{"compound": "alpha-tin(II) oxide", "system": "two-dimensional structure, 1 layer", "measured": "SnO (P4/nmm): electron affinity = 3.8 eV (printed film about 4 nm thick, UPS)", "method": "r²SCAN+rVV10", "electron affinity χ [eV]": 2.4}
{"compound": "TiN (titanium(III) nitride)", "method": "DFT (LDA)", "DOS at the Fermi level [states/eV per atom]": 0.410, "average band velocity magnitude at EF [10⁵ m/s]": 7.286}
{"compound": "InAlSb2", "space_group": "P3m1", "system": "(11-20) surface, 4.5 Å film", "method": "r²SCAN+D4", "electron affinity χ [eV]": 3.7}
{"compound": "Li3Ga2", "space_group": "R-3m", "system": "(0001) surface, 4.6 Å film", "method": "DFT (r2SCAN)", "remark": "doubtful", "WF [eV]": 2.7}
{"compound": "hexagonal vanadium disilicide", "system": "Ge-for-Si substitution, 16.7% Ge", "method": "DFT-PBE", "density of states within about 0.4 eV of the Fermi energy [states/eV per atom]": 0.469}
{"compound": "Fe2Te3Se", "space_group": "Pm", "method": "PET-OMat-S (machine-learned potential)", "formation energy from the elements [eV/atom]": -0.2}
{"compound": "InP (indium monophosphide)", "system": "neutral interstitial Cu atom, 32-atom cell", "measured": "undoped InP (zincblende, F-43m): band gap = 1.41 eV (0 K)", "method": "r²SCAN+D4", "computed max. energy gap near EF [eV]": 0.876, "computed electronic gap between occupied and empty levels [eV]": 0.000}
{"compound": "Cs2Rb2Cl3Br", "space_group": "Pmm2", "system": "under +0.8% of biaxial strain in the (100) plane ({110} on the underlying tetragonal axes)", "method": "hybrid DFT (HSE06)", "computed max. energy gap near EF [eV]": 5.789, "computed electronic gap between occupied and empty levels [eV]": 5.789}
{"compound": "CeSn3", "system": "thin film exposing the (111) face, about 8 Å thick, with La for the outermost Ce", "method": "DFT-PBE", "net magnetization [μB/atom]": 0.1}
{"compound": "niobium iron antimonide half-Heusler", "system": "neutral Sb on the Nb site, 24-atom cell", "method": "DFT (r2SCAN)", "mean outward displacement of first-shell atoms from the defect site [Å]": 0.021, "largest host-atom relaxation distance [Å]": 0.045}
{"compound": "GaSb (gallium(III) antimonide)", "space_group": "P3m1", "system": "neutral Ga vacancy, 36-atom cell, Ga-rich", "method": "DFT-PBE", "remark": "doubtful", "formation energy E_f [eV]": 1.9}
{"compound": "CaFI(11-20)", "space_group": "P63/mmc", "system": "11.0 Å film", "method": "DFT (LDA)", "remark": "doubtful: it includes the strain energy of another functional's geometry", "surface energy γ [J m⁻²]": 0.2}
{"compound": "FeB-type TiSi", "space_group": "Pnma", "system": "(100) surface, 6.5 Å film", "method": "DFT (r2SCAN)", "E_vac − E_VBM [eV]": 3.0}
{"compound": "WCrSi4(100)", "space_group": "Cmmm", "system": "6.7 Å film", "method": "PET-OMat-S (machine-learned potential)", "surface energy γ [J m⁻²]": 1.9}
{"compound": "In3GaP4", "space_group": "P-43m", "method": "DFT (r2SCAN)", "formation energy from the elements [eV/atom]": -0.4}
{"compound": "Mn3Se2Te", "space_group": "P-3m1", "system": "Bi-for-Te substitution, 1 in 6", "method": "DFT (LDA)", "computed electronic gap between occupied and empty levels [eV]": 0.000}
{"compound": "Ni3Ti-type HfPd3(0001)", "system": "20.9 Å film", "method": "DFT-PBEsol", "density of states within about 0.2 eV of the Fermi energy [states/eV per atom]": 0.141}
{"compound": "4H-stannic sulfide", "system": "two-dimensional structure, 1 layer", "method": "PBE+D3", "remark": "doubtful: it includes the strain energy of another functional's geometry", "formation energy from the elements [eV/atom]": -0.3}
{"compound": "LaSO", "space_group": "Cmce", "system": "(110) surface, 10.7 Å film", "method": "DFT (r2SCAN)", "mean nearest-neighbour distance [Å]": 2.217, "distance between the top and bottom atomic planes of the slab [Å]": 9.973, "shortest interatomic distance d_min [Å]": 2.090}
{"compound": "fcc Ir", "space_group": "Fm-3m", "system": "neutral Ir vacancy, 27-atom cell", "method": "DFT (r2SCAN)", "density of states within about 0.4 eV of the Fermi energy [states/eV per atom]": 0.976}
{"compound": "Sc2InAlGaN5", "space_group": "Imm2", "method": "DFT-PBEsol", "formation energy from the elements [eV/atom]": -1.0}
{"compound": "YAlInN3", "space_group": "P3m1", "system": "(11-20) surface, 9.7 Å film", "method": "DFT-PBEsol", "electron affinity χ [eV]": 3.3}
{"compound": "PtNiCuAl3", "space_group": "P4mm", "method": "DFT-PBEsol", "density of states within about 0.2 eV of the Fermi energy [states/eV per atom]": 0.297}
{"compound": "BiSbSe2Te", "system": "two-dimensional structure", "method": "DFT-PBE", "computed band gap [eV]": 0.9}
{"compound": "WMo2ReS8", "space_group": "Pmm2", "system": "neutral interstitial W, 24-atom cell, from the pure elements", "method": "DFT (LDA)", "remark": "doubtful: it includes the strain energy of another functional's geometry", "formation energy E_f [eV]": 3.3}
{"compound": "Ga", "space_group": "Cmce", "system": "Mg substituting for Ga, 1 in 32", "method": "DFT-PBE", "remark": "doubtful", "substitution energy [eV]": 0.1}
{"compound": "LaBi2Pb", "space_group": "P4/mmm", "method": "r²SCAN+SOC", "computed band gap [eV]": 0.0}
{"compound": "MoN (molybdenum mononitride)", "space_group": "P63/mmc", "system": "(10-10)-oriented surface, 7.4 Å film", "measured": "bulk MoN (P63mc): band gap = 0 eV (a metal, no gap)", "method": "DFT (r2SCAN)", "computed band gap [eV]": 0.0}
{"compound": "WMoS2Se2", "space_group": "Cm", "method": "PBE+D3(BJ)", "cell volume per atom [Å3/atom]": 19}
{"compound": "MoSSe", "space_group": "P-6m2", "system": "As-for-Se substitution, under +2% of biaxial strain in the (0001) plane, 1 in 8", "method": "rev-vdW-DF2", "substitution energy [eV]": 1.5}
{"compound": "MgZn3O4", "space_group": "P-4m2", "system": "N-for-O substitution (next to 4 Zn), 1 in 16", "measured": "MgZn3O4 (alloy, P63mc): band gap = 3.83 eV (film, optical absorption)", "method": "B3LYP", "remark": "doubtful", "computed max. energy gap near EF [eV]": 1.735, "net spin magnetic moment per cell [μB]": 1, "max. atomic spin moment ms [μB]": 0.468}
{"compound": "Na3AsSe4", "space_group": "P-421c", "method": "DFT-PBE", "C13 [GPa]": 13.29, "C33 [GPa]": 30.16, "C44 [GPa]": 5.55, "Poisson's ratio (Voigt–Reuss–Hill average)": 0.333, "isotropic aggregate VP [km s⁻¹]": 2.803, "vt (polycrystal) [km s⁻¹]": 1.401}